Simulation summary

formula	space group	system	theory	remark	result	expt.
HfWNb2C4	Pmmm	-	DFT-r2SCAN	-	density of states N(E) averaged over approximately EF ± 0.2 eV 0.319 states/eV per atom	-
Sn₂AuPd	#164	-	HSE12	-	density of states N(E) averaged over approximately EF ± 0.2 eV 0.266 states/eV per atom	-
Y₃SbBi₂	#164	-	DFT-PBEsol	-	density of states N(E) averaged over approximately EF ± 0.2 eV 0.157 states/eV per atom; Hill-averaged shear modulus GH 34.03 GPa; Young's modulus E in the Hill approximation 86.20 GPa; single-crystal elastic constant C11 104.9 GPa; single-crystal elastic constant C12 32.03 GPa; single-crystal elastic constant C13 47.83 GPa	-
RuPdF₆	#148	-1% biaxial strain in the (0001) plane	DFT-PBEsol	doubtful: two programs disagree under PBEsol	density of states N(E) averaged over approximately EF ± 0.2 eV 0.743 states/eV per atom	-
Sb₂GeS	#122	-	BEEF-vdW	-	density of states N(E) averaged over approximately EF ± 0.2 eV 0.577 states/eV per atom	-
Ni₅Pt	#123	-	DFT-PBEsol	-	density of states N(E) averaged over approximately EF ± 0.2 eV 1.663 states/eV per atom; spin polarisation near the Fermi level -74.41 %; maximum site-projected spin moment 0.698 μ_B	-
Au₃CuY₂Mg₂	#107	-	vdW-DF	-	density of states N(E) averaged over approximately EF ± 0.2 eV 0.542 states/eV per atom	-
CuAlRu₂	#166	on the lattice of Ru2NiCu	r2SCAN+rVV10	doubtful	density of states N(E) averaged over approximately EF ± 0.2 eV 0.842 states/eV per atom	-
L12 TaRh3	Pm-3m	+1.2% uniaxial strain along [001]	DFT-HSE06	-	density of states N(E) averaged over approximately EF ± 0.2 eV 0.338 states/eV per atom; average vF 6.941 10⁵ m/s; ΔE vs. the undeformed cell 2.264 meV atom⁻¹; tension-positive uniaxial stress 4.135 GPa	-
EuGe2-type BaSi₂	-	+2.4% uniaxial strain along [0001]	WC	-	density of states N(E) averaged over approximately EF ± 0.2 eV 0.341 states/eV per atom; average vF 5.782 10⁵ m/s; ΔE vs. the undeformed cell 2.526 meV atom⁻¹; tension-positive uniaxial stress 1.397 GPa	-
VPd3	Pm-3m	+1.5% uniaxial strain along [111]	DFT-PBEsol	not the ground state	density of states N(E) averaged over approximately EF ± 0.2 eV 1.153 states/eV per atom; average vF 2.197 10⁵ m/s; spin polarisation near the Fermi level 89.66 %; maximum site-projected spin moment 1.324 μ_B; ΔE vs. the undeformed cell 3.074 meV atom⁻¹; tension-positive uniaxial stress 4.565 GPa	-
YHfB₄	#47	-	DFT-PBEsol	-	density of states N(E) averaged over approximately EF ± 0.2 eV 0.201 states/eV per atom; Hill-averaged shear modulus GH 204.3 GPa; Young's modulus E in the Hill approximation 465.1 GPa; Poisson's ratio (Voigt–Reuss–Hill average) 0.138; longitudinal wave speed cL in a polycrystal 7.787 km/s; transverse wave speed cT in a polycrystalline solid 5.045 km/s	-
Heusler SnCo₂Sc	-	at 20 GPa	vdW-DF-C09	-	density of states N(E) averaged over approximately EF ± 0.2 eV 0.563 states/eV per atom; average vF 3.142 10⁵ m/s; spin polarisation near the Fermi level 26.28 %; maximum site-projected spin moment 0.430 μ_B	SnCo2Sc (Fm-3m) at ambient pressure: ordered moment = 0.55 μB (for Co, magnetization at 5 K)
NbMoRhAl	P4mm	-	HISS+SOC	-	density of states N(E) averaged over approximately EF ± 0.2 eV 0.582 states/eV per atom; average vF 3.622 10⁵ m/s	-
Au₂LaGe₂	#139	-	mBEEF	-	density of states N(E) averaged over approximately EF ± 0.2 eV 0.275 states/eV per atom	-
CrW2	C2/m	-	TPSS	-	density of states N(E) averaged over approximately EF ± 0.2 eV 0.572 states/eV per atom	-
NiFe₂Hf₃	#123	+3% uniaxial strain along [100], other dimensions held	DFT-HSE06	-	density of states N(E) averaged over approximately EF ± 0.2 eV 0.555 states/eV per atom; tension-positive uniaxial stress 8.113 GPa	-
Hf4AuC2S	P-6m2	-	HSE03	-	density of states N(E) averaged over approximately EF ± 0.2 eV 0.442 states/eV per atom	-
NbCu2	Immm	-	DFT-HSE06	-	density of states N(E) averaged over approximately EF ± 0.2 eV 0.261 states/eV per atom; average vF 6.023 10⁵ m/s	-
LiCuH	P4/mmm	-	LDA (VWN)	-	density of states N(E) averaged over approximately EF ± 0.2 eV 0.232 states/eV per atom; average vF 8.244 10⁵ m/s	-
In	#166	-	DFT-HSE06	-	density of states N(E) averaged over approximately EF ± 0.2 eV 0.418 states/eV per atom	-
ordered SrMg₀.₅Zn₀.₅	#123	+3.38% shear strain between [100] and [001]	DFT (LDA)	-	density of states N(E) averaged over approximately EF ± 0.2 eV 0.766 states/eV per atom; average vF 4.138 10⁵ m/s	-
L12 Cu₃Pt	-	+1.2% biaxial strain in the (001) plane	DFT-HSE06	-	density of states N(E) averaged over approximately EF ± 0.2 eV 0.283 states/eV per atom; ΔE vs. the undeformed cell 1.506 meV atom⁻¹; mean in-plane normal stress in the tension-positive convention 1.376 GPa	-
RhTi₃	#63	-	DFT (LDA)	-	density of states N(E) averaged over approximately EF ± 0.2 eV 1.041 states/eV per atom	-